Calculated properties

crystal  symmetry  case  functional  remark  result  lab value
TiO2  C2221  -  SevenNet-0 (machine-learned potential)  -  volume 25 Å³ per atom  TiO2 (P42/mnm): volume 10.39 Å³/atom (diffraction)
Ca3V2O7  No. 36  -  PBE+U  -  energy of formation -3.0 eV per atom  -
WSeTe  No. 164  -  HSE06@PBE  -  theoretical smallest direct gap 1.757 eV  -
hexagonal VSi2  -  -  WC  doubtful: it includes the strain energy of another functional's geometry  energy of formation -0.6 eV per atom  formation enthalpy -125.6 kJ/mol (hexagonal)
PbSn2O3  No. 129  +1.5% uniaxial strain along [001], other dimensions held  rev-vdW-DF2  -  theoretical band gap 0.5 eV  -
MgSiS3  -  2D slab  GGA-PBE  -  density of states within about 0.2 eV of the Fermi level 0.332 states/eV per atom  -
Nd2MnGe2P  No. 58  -  GGA-PBE  -  energy of formation -0.7 eV per atom  -
CuPt-ordered InAlP2  R3m  -  GGA-PBEsol  -  energy of formation -0.4 eV per atom  -